First-principles data

[DFT (PBEsol)] tetragonal NbCoAl2 (P4/mmm), ISPIN = 1: lattice parameter a = 3.838 Å, c-axis length = 3.822 Å, D_calc = 6.071 g/cm3, average distance from each atom to its closest neighbor = 2.708 Å
[DFT (PBE)] tetragonal InGaO3 (I4/mcm), at 6 GPa: lattice parameter a = 5.431 Å, c-axis length = 7.345 Å, D_calc = 7.130 g/cm3, average distance from each atom to its closest neighbor = 1.992 Å, minimum first-shell distance around O = 1.836 Å, first-shell O bond distance (max.) = 2.236 Å
[DFT (PBE)] Zr2Fe3Ge (P63/mmc), spins ferromagnetic: lattice parameter a = 5.013 Å, c-axis length = 8.177 Å, D_calc = 7.888 g/cm3, average distance from each atom to its closest neighbor = 2.602 Å [experiment: Zr2Fe3Ge (MgZn2 type, P63/mmc): a = 5.02, c = 8.169 Å]
[PBE+D3(BJ)] rhombohedral GeBi2I2 (R-3m), (0001)-plane biaxial strain: +1.2%: lattice parameter a = 4.354 Å, c-axis length = 31.07 Å, D_calc = 7.271 g/cm3, average distance from each atom to its closest neighbor = 3.070 Å, minimum first-shell distance around I = 3.267 Å, first-shell I bond distance (max.) = 3.267 Å
[PBE+U] V2Co2O3F9 (C2): lattice parameter a = 9.259 Å, lattice constant b = 5.299 Å, c-axis length = 9.097 Å, angle between the a and c axes of the conventional cell = 106.6 deg
[DFT (r2SCAN)] orthorhombic ordered In0.25Ga0.75As (Amm2), (001)-plane biaxial strain: +4.5%: lattice parameter a = 4.271 Å, lattice constant b = 8.545 Å, c-axis length = 11.08 Å, D_calc = 5.121 g/cm3, average distance from each atom to its closest neighbor = 2.516 Å, minimum first-shell distance around As = 2.485 Å
[DFT (PBE)] monoclinic Ti7NiSi8 (Cm), at 8 GPa: lattice parameter a = 9.789 Å, lattice constant b = 7.139 Å, c-axis length = 6.403 Å, D_calc = 4.590 g/cm3, average distance from each atom to its closest neighbor = 2.431 Å, minimum first-shell distance around Si = 2.354 Å
[DFT (PBE)] InTe2 (P-3m1), +2% biaxial strain in the (001) plane: lattice parameter a = 4.470 Å, c-axis length = 5.427 Å, D_calc = 6.542 g/cm3, average distance from each atom to its closest neighbor = 3.045 Å, minimum first-shell distance around In = 3.045 Å, first-shell In bond distance (max.) = 3.045 Å
[DFT (r2SCAN)] orthorhombic ordered PbS0.25Se0.25Te0.5 (Pmm2), (010)-plane biaxial strain: +1.6%: lattice parameter a = 4.510 Å, lattice constant b = 6.346 Å, c-axis length = 9.059 Å, D_calc = 7.654 g/cm3, average distance from each atom to its closest neighbor = 3.069 Å, minimum first-shell distance around Se = 3.022 Å
[DFT (r2SCAN)] AlN, (0001)-plane biaxial strain: -0.75%: lattice parameter a = 3.083 Å, c-axis length = 4.999 Å, D_calc = 3.308 g/cm3, average distance from each atom to its closest neighbor = 1.879 Å, minimum first-shell distance around N = 1.879 Å, first-shell N bond distance (max.) = 1.898 Å [experiment: unstrained AlN (P63mc): density = 3.3 g/cm³ (ceramic, 99% purity); unstrained AlN (wurtzite, P63mc): a = 3.11, c = 4.98 Å]
[DFT (PBE)] cubic Li2AgSn (Fm-3m): lattice parameter a = 6.529 Å, D_calc = 5.739 g/cm3, average distance from each atom to its closest neighbor = 2.827 Å [experiment: a = 6.565 Å (diffraction)]
[DFT-LDA] tetragonal ordered FeNi2Ge0.5Si0.5 (P4/mmm), (001)-plane biaxial strain: +2%: lattice parameter a = 3.571 Å, c-axis length = 6.737 Å, D_calc = 8.646 g/cm3, average distance from each atom to its closest neighbor = 2.439 Å, minimum first-shell distance around Fe = 2.424 Å, first-shell Fe bond distance (max.) = 2.525 Å
[DFT (PBEsol)] B2 MgAg: lattice parameter a = 3.284 Å, D_calc = 6.196 g/cm3, average distance from each atom to its closest neighbor = 2.844 Å [experiment: a = 3.313 Å (295 K), density = 6.05 g/cm³ (beta', single crystal, 250 K)]
[DFT (PBEsol)] tetragonal Fe7CoNi6 (P4/mmm), +1.2% uniaxial strain parallel to [001]: lattice parameter a = 2.452 Å, c-axis length = 25.03 Å, D_calc = 8.848 g/cm3, average distance from each atom to its closest neighbor = 2.452 Å, minimum first-shell distance around Co = 2.452 Å, first-shell Co bond distance (max.) = 2.486 Å
[DFT (r2SCAN)] PbHgSeTe (R3m), at 1.5 GPa: lattice parameter a = 4.333 Å, c-axis length = 20.74 Å, D_calc = 9.073 g/cm3, average distance from each atom to its closest neighbor = 2.983 Å, minimum first-shell distance around Hg = 2.970 Å, first-shell Hg bond distance (max.) = 2.985 Å
[DFT (PBE)] monoclinic ordered Sn0.25Si0.25Ge0.5 (Cm): lattice parameter a = 15.51 Å, lattice constant b = 4.162 Å, c-axis length = 9.967 Å, D_calc = 4.700 g/cm3, average distance from each atom to its closest neighbor = 2.492 Å, angle between the a and c axes of the conventional cell = 105.8 deg
[DFT (PBEsol)] orthorhombic LiNbO3 (Pna21): lattice parameter a = 5.380 Å, lattice constant b = 5.138 Å, c-axis length = 7.604 Å, D_calc = 4.671 g/cm3, average distance from each atom to its closest neighbor = 1.914 Å, minimum first-shell distance around Li = 1.984 Å [experiment: LiNbO3 (R3c): density = 4.644 g/cm³ (single crystal, congruent composition)]
[DFT (PBE)] tetragonal Nb3NiZn (I4mm): lattice parameter a = 3.292 Å, c-axis length = 14.74 Å, D_calc = 8.373 g/cm3, average distance from each atom to its closest neighbor = 2.720 Å, minimum first-shell distance around Ni = 2.657 Å, first-shell Ni bond distance (max.) = 3.292 Å
[DFT (r2SCAN)] kyanite (Al2SiO5): lattice parameter a = 5.568 Å, lattice constant b = 7.123 Å, c-axis length = 7.851 Å, D_calc = 3.671 g/cm3, average distance from each atom to its closest neighbor = 1.717 Å, smallest separation between any aluminum atom and another atom = 1.819 Å [experiment: a = 7.126, b = 7.852, c = 5.572 Å (single crystal, single-crystal X-ray diffraction, on the paper's own axes), density = 3.6 g/cm³ (kyanite)]
[DFT (PBEsol)] trigonal Ge6Si5C (P3m1), at 10 GPa: lattice parameter a = 3.669 Å, c-axis length = 18.49 Å, D_calc = 4.533 g/cm3, average distance from each atom to its closest neighbor = 2.230 Å, minimum first-shell distance around Si = 2.160 Å, first-shell Si bond distance (max.) = 2.333 Å
[DFT (r2SCAN)] orthorhombic ordered Hf0.25Ti0.75Si (Pmmm), (001)-plane biaxial strain: +4.5%: lattice parameter a = 3.868 Å, lattice constant b = 4.480 Å, c-axis length = 7.342 Å, D_calc = 5.670 g/cm3, average distance from each atom to its closest neighbor = 2.649 Å, minimum first-shell distance around Hf = 2.713 Å
[PBE+D3(BJ)] WO2 (P63/mmc): lattice parameter a = 2.831 Å, c-axis length = 10.04 Å, D_calc = 10.29 g/cm3, average distance from each atom to its closest neighbor = 2.051 Å, smallest separation between any tungsten atom and another atom = 2.051 Å [experiment: WO2 (δ, P21/c): density = 10.82 g/cm³ (theoretical (X-ray) density)]
[rev-vdW-DF2] hexagonal Ge2SiC (P-6m2): lattice parameter a = 3.695 Å, c-axis length = 6.975 Å, D_calc = 3.732 g/cm3, average distance from each atom to its closest neighbor = 2.133 Å
[DFT (PBE)] rhombohedral TiHfCSi (R3m), at 6 GPa: lattice parameter a = 3.139 Å, c-axis length = 19.57 Å, D_calc = 7.945 g/cm3, average distance from each atom to its closest neighbor = 2.294 Å